compound & symmetry & system & theory & remark & result & experiment \\
\hline
In$_{2}$RbClBr$_{2}$ & I4/mmm, #139 & - & r2SCAN meta-GGA & - & average high-frequency dielectric constant 4.374; isotropically averaged refractive index n(λ → ∞) 2.091 & - \\
In$_{4}$AlP$_{4}$Bi & Imm2, #44 & - & r2SCAN+SOC & - & heat of formation -0.32 eV atom⁻¹ & - \\
MgHgZn$_{2}$Se$_{4}$ (magnesium mercury zinc selenide) & P$\bar{4}$m2, #115 & -1.5% biaxial strain parallel to (001) & HSE06 hybrid DFT & without LO-TO splitting & maximum zone-center phonon frequency (no LO-TO splitting) 326 cm⁻¹ & - \\
Rb2CdF2Cl2 & I4/mmm & - & AM05 & - & lowest Γ-point phonon frequency excluding acoustic modes (imaginary reported as negative) 55.28 cm⁻¹ & - \\
Sr$_{3}$Fe$_{2}$PbO$_{9}$ (strontium iron lead oxide) & P$\bar{3}$m1, #164 & - & r2SCAN meta-GGA & - & net spin moment 0.53 μB/atom & - \\
Co4PdPt3 & I4/mmm & - & PBEsol+DMFT & - & highest long-lived on-site d-electron moment in the paramagnetic (PM) phase 1.546 Bohr magnetons; largest instantaneous d-electron local moment 1.892 Bohr magnetons; QP mass enhancement 4.006 & - \\
AgSr$_{2}$O$_{2}$I & R$\bar{3}$m, #166 & - & WC & - & hole eff. mass (directional harmonic avg.) 0.673 m0 & - \\
Cd4SeTe3 & Pm & -1% biaxial strain in the (001) plane & bond-order (force field) & - & cell volume per atom 31.9 Å³/atom & - \\
GaSbSeTe$_{2}$ & C2/m, #12 & - & rVV10 & - & heat of formation -0.22 eV atom⁻¹ & - \\
Rb$_{2}$LiIrBr$_{6}$ (rubidium lithium iridium bromide) & P$\bar{3}$m1, #164 & - & r2SCAN+SOC & - & cell volume per atom 30.6 Å³/atom & - \\
ordered Si$_{0.5}$Sn$_{0.5}$ & P6$_{3}$mc, #186 & -1.5% biaxial strain parallel to (0001) & GGA-PBEsol & - & calculated direct band gap 0.535 eV & - \\
Mn4Fe2GeSi & P-4m2 & at 16 GPa & SCAN+rVV10 & doubtful & DOS near E$_{F}$ (about ±0.2 eV) 0.327 states/eV per atom; spin polarization near the Fermi level 99.42 %; largest local spin magnetic moment μ$_{spin}$ 2.885 Bohr magnetons & - \\
ordered NbAs$_{0.25}$P$_{0.75}$ & C2, #5 & - & PET-OMat-S (machine-learned potential) & - & lowest Γ-point phonon frequency excluding acoustic modes (imaginary reported as negative) 144.2 cm⁻¹ & - \\
cubic manganese hexafluorozirconate & Fm$\bar{3}$m, #225 & (001) plane strained biaxially by +1%, remaining dimensions unchanged & PBE0 & without LO-TO splitting & maximum zone-center phonon frequency (no LO-TO splitting) 629 cm⁻¹ & - \\
TiPdGe & F-43m & - & GLLB-SC & - & average electron effective mass 0.90 m0 & - \\
ordered Hf$_{0.5}$Ti$_{0.5}$O$_{2}$ & Pmn2$_{1}$, #31 & - & TPSS & doubtful: it includes the strain energy of another functional's geometry & heat of formation -3.30 eV atom⁻¹ & HfTiO4 (orthorhombic alpha-PbO2 type, disordered, Pbcn): formation enthalpy = -2034 kJ/mol (powder, 298 K, oxide-melt solution calorimetry with tabulated oxide enthalpies) \\